Simulation summary

Fe2Pd4CuAg (P4/mmm) (1 + 1 superlattice) was studied in PBEsol, where its density equals 10.70 g/cm³, its mean distance to the nearest neighbour equals 2.621 Å, its lattice constant a equals 2.746 Å, its lattice constant c equals 14.59 Å, its mean distance from Cu to its 12 nearest neighbours equals 2.659 Å and its mean distance from Ag to its 12 nearest neighbours equals 2.808 Å. Within r2SCAN, orthorhombic LuHfMnNi2 (Pmmm) (periodic 1/1 multilayer) is found to have a density of 10.52 g/cm³, a mean distance to the nearest neighbour of 2.537 Å, a lattice constant a of 4.094 Å, a lattice constant b of 5.276 Å, a lattice constant c of 7.683 Å and a mean distance from Hf to its 15 nearest neighbours of 3.043 Å. Within HSE06, monoclinic CsAuSeS (P2/m) (periodic 4/4 multilayer) is found to have a density of 5.761 g/cm³, a mean distance to the nearest neighbour of 2.726 Å, a lattice constant a of 8.317 Å, a lattice constant b of 3.663 Å, a lattice constant c of 16.69 Å and a β of the conventional cell of 90.00 °. HfZrIn6 (P4/nmm) (2 + 2 superlattice) was studied in r2SCAN, where its density equals 8.974 g/cm³, its mean distance to the nearest neighbour equals 3.051 Å, its lattice constant a equals 4.315 Å, its lattice constant c equals 19.06 Å, its mean distance from Zr to its 12 nearest neighbours equals 3.167 Å and its mean distance from Hf to its 12 nearest neighbours equals 3.154 Å. Within PBEsol, orthorhombic Fe3Co (Pmmn) (remark: doubtful) is found to have a density of 9.441 g/cm³, a mean distance to the nearest neighbour of 2.387 Å, a lattice constant a of 3.875 Å, a lattice constant b of 4.840 Å, a lattice constant c of 4.247 Å and a mean distance from Fe to its 12 nearest neighbours of 2.415 Å. tetragonal EuHCl (P4/nmm) was studied in PBEsol, where its density equals 6.018 g/cm³, its mean distance to the nearest neighbour equals 2.574 Å, its lattice constant a equals 3.913 Å, its lattice constant c equals 6.792 Å and its mean distance from H to its 4 nearest neighbours equals 2.389 Å. Measurements on it find a = 4.07 Å (powder, Guinier X-ray diffraction). Within r2SCAN, orthorhombic CuNiO2 (Pmmm) (periodic 3/3 multilayer) is found to have a density of 6.299 g/cm³, a mean distance to the nearest neighbour of 1.890 Å, a lattice constant a of 2.799 Å, a lattice constant b of 2.871 Å, a lattice constant c of 15.18 Å and a mean distance from Cu to its 4 nearest neighbours of 1.929 Å. SrCoPdGa (P21/m) (2 + 2 superlattice) was studied in r2SCAN, where its density equals 6.249 g/cm³, its mean distance to the nearest neighbour equals 2.598 Å, its lattice constant a equals 5.878 Å, its lattice constant b equals 6.851 Å, its lattice constant c equals 8.518 Å and its β of the conventional cell equals 90.21 °.